First-principles data

According to PBEsol, Cs5ClBr4 (I4/m, No. 87) has a lattice constant a of 11.27 Å, a lattice constant c of 7.138 Å, a density of 3.735 g/cm³, a mean distance to the nearest neighbour of 3.516 Å, a shortest distance from Cs to its first shell of neighbours of 3.475 Å and a longest distance from Cs to its first shell of neighbours of 3.624 Å. At the PBEsol level, GaAlO3 (R3c) shows a lattice constant a of 4.890 Å, a lattice constant c of 13.20 Å, a density of 5.273 g/cm³, a mean distance to the nearest neighbour of 1.885 Å, a shortest distance from Al to its first shell of neighbours of 1.878 Å and a longest distance from Al to its first shell of neighbours of 1.969 Å. At the PBE level, thortveitite-type indium germanate (under 5 GPa pressure) shows a lattice constant a of 6.704 Å, a lattice constant b of 8.807 Å, a lattice constant c of 4.951 Å, a density of 5.653 g/cm³ and a mean distance to the nearest neighbour of 1.823 Å. Measurements on In2Ge2O7 (C2/m) find a = 6.647, b = 8.773, c = 4.918 Å (300 K, X-ray diffraction, on the paper's own axes). According to LDA, GaGeSiO6 (P2) (-0.75% biaxial strain in the (010) plane) has a lattice constant a of 5.200 Å, a lattice constant b of 5.989 Å, a lattice constant c of 5.247 Å, a density of 3.076 g/cm³, a mean distance to the nearest neighbour of 1.664 Å and a shortest distance from Si to its first shell of neighbours of 1.602 Å. According to PBE, Cs2AgGaCl6 (P-3m1, No. 164) (+2.4% [0001] uniaxial strain) has a lattice constant a of 7.398 Å, a lattice constant c of 6.898 Å, a density of 3.333 g/cm³, a mean distance to the nearest neighbour of 2.709 Å, a shortest distance from Ag to its first shell of neighbours of 2.804 Å and a longest distance from Ag to its first shell of neighbours of 2.804 Å. According to PBE, Au3Ga3Sn2 (Pmm2) (remark: doubtful) has a lattice constant a of 4.765 Å, a lattice constant c of 5.024 Å and a mean distance from the Sn site to its first shell of neighbours of 2.991 Å. At the PBE level, NbMoV2O8 (Pmmm, No. 47) (-1.6% (001) biaxial strain) shows a lattice constant a of 2.877 Å, a lattice constant b of 6.563 Å, a lattice constant c of 6.802 Å, a density of 5.415 g/cm³, a mean distance to the nearest neighbour of 1.953 Å and a shortest distance from Nb to its first shell of neighbours of 1.978 Å. At the PBE+D3(BJ) level, bismuth(III) sulfide (Pnma, No. 62) (+1% [010] uniaxial strain) shows a lattice constant a of 11.09 Å, a lattice constant b of 4.016 Å, a lattice constant c of 10.92 Å, a density of 7.021 g/cm³, a mean distance to the nearest neighbour of 2.688 Å and a shortest distance from Bi to its first shell of neighbours of 2.640 Å. In experiments on Bi2S3 (Pnma), a = 11.354, b = 3.991, c = 11.188 Å (diffraction, on the paper's own axes). In experiments on unstrained Bi2S3 (bismuthinite, Pnma), the density is 6.78 g/cm³ (natural mineral). At the PBE level, FeNiB2 (Pmn21) (+1.5% uniaxial strain along [100]) shows a lattice constant a of 3.118 Å, a lattice constant b of 5.155 Å, a lattice constant c of 3.954 Å, a density of 7.114 g/cm³, a mean distance to the nearest neighbour of 1.972 Å and a shortest distance from Ni to its first shell of neighbours of 2.127 Å. According to PBE+D3(BJ), TaPF (P3m1, No. 156) (+1% [1-100] uniaxial strain) has a lattice constant a of 3.260 Å, a lattice constant c of 5.426 Å, a density of 7.722 g/cm³, a mean distance to the nearest neighbour of 2.328 Å, a shortest distance from P to its first shell of neighbours of 2.434 Å and a longest distance from P to its first shell of neighbours of 2.435 Å. According to PBE, LiC (Immm) (+2% biaxial strain in the (001) plane) has a lattice constant a of 3.701 Å, a lattice constant b of 4.927 Å, a lattice constant c of 5.337 Å, a density of 1.294 g/cm³, a mean distance to the nearest neighbour of 1.745 Å and a shortest distance from C to its first shell of neighbours of 1.260 Å. As measured, LiC (Immm) has a = 3.652, b = 4.831, c = 5.434 Å (diffraction, on the paper's own axes). As measured, unstrained LiC (orthorhombic, Immm) has a density of 1.31 g/cm³ (X-ray). At the PBEsol level, LaMnSi2 (Cmcm) (+2% biaxial strain in the (010) plane) shows a lattice constant a of 4.189 Å, a lattice constant b of 17.25 Å, a lattice constant c of 4.072 Å, a density of 5.645 g/cm³, a mean distance to the nearest neighbour of 2.563 Å and a shortest distance from Mn to its first shell of neighbours of 2.358 Å. In experiments on LaMnSi2 (Cmcm), a = 4.191, b = 17.68, c = 4.073 Å (293 K, diffraction, on the paper's own axes). According to PBE, PtSi2C2Sn (Imm2, No. 44) (-1% [100] uniaxial strain) has a lattice constant a of 3.044 Å, a lattice constant b of 3.221 Å, a lattice constant c of 17.46 Å, a density of 7.644 g/cm³, a mean distance to the nearest neighbour of 2.004 Å and a shortest distance from Pt to its first shell of neighbours of 2.385 Å. At the PBEsol level, Mn3Sn (P6_3/mmc, No. 194) (NM calculation) shows a lattice constant a of 5.385 Å, a lattice constant c of 4.103 Å, a density of 9.137 g/cm³ and a mean distance to the nearest neighbour of 2.456 Å. According to PBE, PrNi2Bi2 (P4/nmm, No. 129) has a lattice constant a of 4.658 Å and a lattice constant c of 10.22 Å. At the PBE level, K2Au4CdS4 (Ibam, No. 72) shows a lattice constant a of 7.086 Å, a lattice constant b of 10.90 Å, a lattice constant c of 14.83 Å, a density of 6.414 g/cm³, a mean distance to the nearest neighbour of 2.537 Å and a shortest distance from S to its first shell of neighbours of 2.327 Å. In experiments on it, a = 6.973, b = 10.568, c = 14.69 Å (diffraction, on the paper's own axes).